First-principles data

With LDA, we obtain for HfZrO4 (Pmmn) (+1% uniaxial strain along [100], other dimensions held) a mean distance to the nearest neighbour of 2.066 Å, a shortest distance from Zr to its first shell of neighbours of 2.068 Å and a longest distance from Zr to its first shell of neighbours of 2.338 Å.
Calculations on cubic BaZrO3 (initial symmetry P4mm) with WC yield a calculated band gap of 3.0 eV. In the lab, BaZrO3 (Pm-3m) shows a band gap of 4.93 eV (powder, diffuse reflectance).
With HSE06@PBE, we obtain for a sheet of WSe2 an electron affinity of 3.2 eV.
Calculations on trigonal In2GaAs3 (No. 156) with r2SCAN yield a bulk modulus of 61 GPa.
With WC, we obtain for orthorhombic BaSrZr2O6 (No. 38) (remark: doubtful: it includes the strain energy of another functional's geometry) a formation energy of -3.5 eV/atom.
With HSE06@PBE, we obtain for orthorhombic ordered GaP0.5As0.5 (No. 31) ([010] axis strained uniaxially by +1.6%) a calculated band gap of 1.9 eV. When unstrained GaP0.5As0.5 (alloy, F-43m) is measured, the band gap is 2.05 eV.
Calculations on rhombohedral Ir3NiSi8 (No. 166) with PBEsol yield a density of 8.077 g/cm³, a mean distance to the nearest neighbour of 2.410 Å, a lattice constant a of 3.953 Å, a lattice constant c of 39.20 Å and a mean distance from the Ir site to its 8 nearest neighbours of 2.448 Å.
Calculations on orthorhombic AgAu2 (No. 71) (biaxial ε∥ = -1.5%, (001) plane) with PBEsol yield a density of states within about 0.2 eV of the Fermi level of 0.266 states/eV per atom, a mean Fermi velocity of 12.09 10⁵ m/s, an energy relative to the unstrained cell of 4.911 meV/atom and a mean in-plane stress, positive in tension of -2.900 GPa.